Computed values

With vdW-DF3-opt1, we obtain for ScCuZn2 [Fm-3m] (remark: doubtful: it includes the strain energy of another functional's geometry) a formation energy per atom of -0.30 eV/atom. Calculations on MgZn3Te4 [Pm] with PBEsol+U yield a calculated E$_{g}$^dir of 1.448 eV. When MgZn3Te4 (alloy, F-43m) is measured, the band gap is 2.4 eV (UV-vis-NIR transmittance). Calculations on Hf$_{4}$C$_{3}$N [Cmmm, #65] with MACE-MPA-0 (machine-learned potential) yield a bulk elastic modulus of 294 GPa. Calculations on Ti$_{2}$Sn$_{2}$PtS$_{10}$ [P$\bar{3}$m1, #164] with TM yield a m$_{e}$* of 1.03 m₀. Calculations on Zr$_{3}$CuAl$_{3}$Ge$_{2}$ [P$\bar{6}$2m, #189] with OFR2 (remark: doubtful: it includes the strain energy of another functional's geometry) yield a formation energy per atom of -0.62 eV/atom. Calculations on HfHgSe2 [R-3m] with PET-OMAD-S (machine-learned potential) yield an average volume per atom of 28.4 Å³ per atom. Calculations on SrLaCuIn [F$\bar{4}$3m, #216] with r2SCAN yield a formation energy per atom of -0.26 eV/atom. With r2SCAN, we obtain for Hf2Pd3Pt3 [Fmmm] a formation energy per atom of -1.04 eV/atom.